Calculated properties

HSE12s run on trigonal N3Sc2Zr(10-10) in #164, d_slab = 13.8 Å finished: calculated energy gap = 0.00 eV
LDA run on cubic Ni4RhTa in #216, neutral Rh on the Ni site, 24-atom supercell, referenced to the pure elements finished: E_f = 0.58 eV
r2SCAN run on AuPt2, (0001) slab, film thickness ~14 Å, {111}-oriented with respect to the parent cubic axes, Ni in place of the outermost Pt (remark: doubtful: the cell isn't fully relaxed) finished: density of states within about 0.2 eV of the Fermi energy = 0.908 states/eV per atom, spin polarisation in the vicinity of the Fermi level = -40.92 %, maximum atom-resolved spin moment = 0.947 μB
rVV10 run on monoclinic O5SeU in #11 finished: mean atomic volume = 15.3 Å^3/atom [experiment: volume 15.22 Å³/atom (diffraction)]